DFT results

- tetragonal ZrTaSi [P4/nmm, No. 129]: PBEsol average volume per atom 18 Å3/atom
- cubic ZrCoPtZn [F-43m, No. 216]: MACE-MPA-0 (machine-learned potential) elastic stiffness coefficient c11 151.2 GPa, elastic stiffness coefficient c12 176.0 GPa, elastic stiffness coefficient c44 70.25 GPa
- PdAs2 [Pa-3]: PBEsol average volume per atom 18 Å3/atom; vs experimental value: volume 17.87 Å³/atom (diffraction)
- cubic K2LiAlF6 [Fm-3m, No. 225]: optPBE-vdW average volume per atom 12 Å3/atom; vs experimental value: volume 12.06 Å³/atom (diffraction)
- cubic AlVO4 [F-43m, No. 216], -1% biaxial strain in the (001) plane: DD-RSH-CAM theoretical Eg 8.2 eV
- monoclinic InAl3N3As [Pm, No. 6]: AM05 theoretical Eg 0.0 eV
- trigonal Mg3Cd2HgS6 [P3m1, No. 156]: PET-MAD-S 1.6 (machine-learned potential) heat of formation -1.1 eV atom⁻¹
- monoclinic Sr4ZnCdBi4 [Cm, No. 8]: PBE0 average volume per atom 35 Å3/atom
- trigonal Nb2Ru [P-3m1, No. 164], on the lattice of Hf2Ru: r2SCAN-L density of states N(E) averaged over approximately EF ± 0.2 eV 0.520 states/eV per atom
- monoclinic ordered Sn0.5Si2.5P4 [Pm, No. 6]: mTASK (remark: doubtful: the cells may differ in a second way, such as a distortion that only some of them made, so their differences needn't come from the stated change) me* 0.38 m0
- monoclinic Pb4CdTe3Se2 [C2/m, No. 12]: PET-MAD-S 1.6 (machine-learned potential) largest normal-mode wavenumber at the simulation cell's Brillouin-zone center 131.3 cm-1
- Sn2TeSe6 [C2/m]: r2SCAN+rVV10 me* 0.34 m0
- rhombohedral NiSiO3 [R-3, No. 148], -2.25% uniaxial strain along [0001]: WC theoretical Eg 1.1 eV
- Lu2Sc2N2O3 [Cm]: SevenNet-l3i5 (machine-learned potential) modulus of rigidity (Hill average) 50.33 GPa, E_Hill 132.8 GPa, largest normal-mode wavenumber at the simulation cell's Brillouin-zone center 712.3 cm-1, energy relative to the composition-weighted average of Lu4N2O3 and Sc4N2O3 in their C2/m forms 5.511 meV per atom, Poisson's ratio (Hill) 0.319, longitudinal sound velocity vl (polycrystalline) 5.216 km/s
- Fe2CoGe [P4/mmm]: BEEF-vdW minimum optical phonon frequency ω_min at the Γ point (imaginary modes negative) 151.0 cm-1
- monoclinic BeZn2CdSeTe3 [Pm, No. 6], at 2 GPa: HSE12 theoretical minimum vertical band gap 2.151 eV
- rhombohedral Zr2V3Cr [R-3m, No. 166]: r2SCAN heat of formation 0.1 eV atom⁻¹
- rhombohedral WRu3Si4 [R3, No. 146]: r2SCAN crystal density 9.333 g/cm³, average nearest-neighbor distance 2.391 Å, length of lattice vector a 6.701 Å, lattice parameter c 8.227 Å, ⟨d⟩ from the Si site to its 13 NNs 2.728 Å
- tetragonal Cd4HgSeTe4 [I-4, No. 82]: PBEsol hole effective mass (harmonic mean over directions) 0.083 m0, modulus of rigidity (Hill average) 14.36 GPa, E_Hill 38.80 GPa, elastic stiffness coefficient c11 59.01 GPa, elastic stiffness coefficient c12 33.35 GPa
- trigonal ZnO [P3m1, No. 156], -2.4% biaxial strain in the (0001) plane: r2SCAN theoretical minimum vertical band gap 1.154 eV; vs experimental value: unstrained ZnO (adamantine, P63mc): band gap 3.3 eV (300 K)
- tetragonal Sc3LiAl2 [P4/mmm, No. 123]: PET-MAD-S 1.6 (machine-learned potential) heat of formation -0.3 eV atom⁻¹
- rhombohedral TiSi3C4 [R3m, No. 160], at 16 GPa: PET-MAD-S 1.6 (machine-learned potential) average κL at 300 K 210.4 W m-1 K-1, lattice thermal conductivity perpendicular to the c axis at 300 K 271.3 W m-1 K-1, isotopically pure lattice thermal conductivity κ_pure at 300 K, averaged over x, y and z 251.4 W m-1 K-1
- tetragonal IrIn6 [P4/mmm, No. 123], +3% biaxial strain in the (110) plane: AM05 density of states N(E) averaged over approximately EF ± 0.2 eV 0.487 states/eV per atom
- Pd3In [P63/mmc]: PBEsol bulk modulus K 172 GPa